Simulation summary

La3BiO3 in C2/m, holes by HSE06+SOC -> highest power factor normalised by the relaxation time at 300 K with a Seebeck coefficient of magnitude no less than 100 microvolts per K 14 ×10¹⁰ W/(m K² s)
Y2Si3O3N4 in P-421m by DFT-r2SCAN -> average on-site force constant of Y 183 N/m, average on-site force constant of Si 645 N/m, average on-site force constant of O 288 N/m, average on-site force constant of N 387 N/m
olivine LiInGeO4, holes by HSE06+SOC -> peak thermoelectric power factor per relaxation time at 300 K 13 ×10¹⁰ W/(m K² s), peak thermoelectric power factor per relaxation time at 600 K 25 ×10¹⁰ W/(m K² s), peak thermoelectric power factor per relaxation time at 900 K 27 ×10¹⁰ W/(m K² s)
strontium nitride iodide in R-3m, holes by HSE06+SOC (remark: The holes are so heavy that they may hop rather than move in bands, which the calculation assumes) -> peak thermoelectric power factor per relaxation time at 300 K 17 ×10¹⁰ W/(m K² s), peak thermoelectric power factor per relaxation time at 600 K 22 ×10¹⁰ W/(m K² s), peak thermoelectric power factor per relaxation time at 900 K 25 ×10¹⁰ W/(m K² s)
K2SnCl4·H2O in Pnma by DFT-r2SCAN -> frequency of the strongest IR mode 3574 cm⁻¹, band strength A of the most intense IR absorption 892 km/mol, total IR intensity 3307 km/mol, max. polar LO freq. 3723 cm⁻¹
K2PdC2 in P-3m1 by DFT-r2SCAN (remark: without LO-TO splitting) -> maximum zone-center phonon frequency (no LO-TO splitting) 1868 cm⁻¹ [measured: highest zone-centre phonon = 1850 cm⁻¹ (powder, Raman)]
Mo2SeS3 in P3m1 by r2SCAN+SOC (remark: The undoped crystal's own electrons and holes change the coefficient by 10 μV/K or more up to 10¹⁹ per cm³ at 900 K, and the second set's often at heavier doping and lower temperature too. Those values hang on the gap, and on giving electrons and holes the same relaxation time. r2SCAN usually makes a gap too narrow. HSE06 gives these bands a gap of 1.16 eV) -> n_i at 600 K 4.3e+16 per cm³, n_i at 900 K 1.1e+18 per cm³
Ba3In2O5F2 in I4/mmm, holes by HSE06+SOC -> Seebeck coefficient α for a doping density of 1e+18/cm³ at 900 K 658 uV/K, Seebeck coefficient α for a doping density of 1e+19/cm³ at 900 K 459 uV/K, Seebeck coefficient α for a doping density of 1e+20/cm³ at 900 K 261 uV/K, Seebeck coefficient α for a doping density of 1e+21/cm³ at 900 K 78 uV/K